Calculated properties

IrLaSi (P21/c, no. 14); r2SCAN meta-GGA; calculated electronic band gap: 0.0 eV [experiment: IrLaSi (P213): band gap 0 eV (a metal, no gap)]
K3AlF6 (Fm-3m); r2SCAN meta-GGA; calculated electronic band gap: 7.4 eV
C14H6AgN7O3 (Cm, no. 8); HSE06 hybrid DFT; calculated electronic band gap: 2.8 eV
SnTiRbCl6 (C2, no. 5); HSE06 hybrid DFT; calculated electronic band gap: 2.7 eV
ZrBa2Te2S2 (I4/mmm, no. 139); HSE06 hybrid DFT; calculated electronic band gap: 0.6 eV
Au2Ca3Ba2 (C2/m, no. 12); r2SCAN meta-GGA; calculated electronic band gap: 0.0 eV
OsRuNd2P2O2 (P-4m2, no. 115); HSE06 hybrid DFT (remark: 4f levels left out); calculated electronic band gap: 0.0 eV
MgK4Br6 (R-3c, no. 167); HSE06 hybrid DFT; calculated electronic band gap: 5.4 eV
SrMo3(BO3)4 (P1); HSE06 hybrid DFT; calculated electronic band gap: 1.1 eV
AgRbCsBr4 (Cmcm, no. 63); HSE06 hybrid DFT; calculated electronic band gap: 0.0 eV
PdCu2SiSe4 (I-42m, no. 121); HSE06 hybrid DFT; calculated electronic band gap: 0.0 eV
SnPd6Hf (P4/mmm, no. 123); HSE06 hybrid DFT; calculated electronic band gap: 0.0 eV
KTlNpCl6 (P-31c); HSE06 hybrid DFT; calculated electronic band gap: 3.1 eV
Fe2RbBr8 (C2/m, no. 12); HSE06 hybrid DFT; calculated electronic band gap: 0.0 eV
Hf3UNa4S8 (R-3m, no. 166); HSE06 hybrid DFT; calculated electronic band gap: 0.0 eV
AlCu7Se8 (C2, no. 5); HSE06 hybrid DFT; calculated electronic band gap: 0.0 eV
PTeS3 (P21/c, no. 14); HSE06 hybrid DFT; calculated electronic band gap: 1.8 eV
SnCuGd3S7 (P63, no. 173); r2SCAN meta-GGA; calculated electronic band gap: 1.8 eV
PuSr2RbBr8 (P2/m, no. 10); HSE06 hybrid DFT; calculated electronic band gap: 3.4 eV
Tm2SmNa3Se6 (C2/m, no. 12); HSE06 hybrid DFT (remark: 4f levels left out); calculated electronic band gap: 2.6 eV
V2Mn3Co3O16 (P1, no. 1); r2SCAN+U; calculated electronic band gap: 1.4 eV
Li3DyY2S6 (C2/m); HSE06 hybrid DFT (remark: 4f levels left out); calculated electronic band gap: 2.9 eV
Ag2K2SiS4 (Fddd, no. 70); HSE06 hybrid DFT; calculated electronic band gap: 3.3 eV
Cs2IrBrCl5 (I4mm); HSE06 hybrid DFT; calculated electronic band gap: 1.3 eV
NbCa2K3O6 (C2/m, no. 12); r2SCAN meta-GGA; calculated electronic band gap: 4.2 eV
Sn2Rh2Ba (I4/mmm, no. 139); HSE06 hybrid DFT; calculated electronic band gap: 0.0 eV
Cs3Ag2PdCl9 (P-3m1); HSE06 hybrid DFT; calculated electronic band gap: 0.0 eV
Ti4Zn3LaO12 (Im-3, no. 204); HSE06 hybrid DFT; calculated electronic band gap: 0.0 eV
MoW2Se2S4 (P3m1, no. 156); HSE06 hybrid DFT; calculated electronic band gap: 1.0 eV
SnAuTe (Pca21, no. 29); HSE06 hybrid DFT; calculated electronic band gap: 0.0 eV
ZnMg4Se5 (R3m, no. 160); HSE06 hybrid DFT; calculated electronic band gap: 3.0 eV
UPtKS3 (Cmcm, no. 63); r2SCAN meta-GGA; calculated electronic band gap: 0.0 eV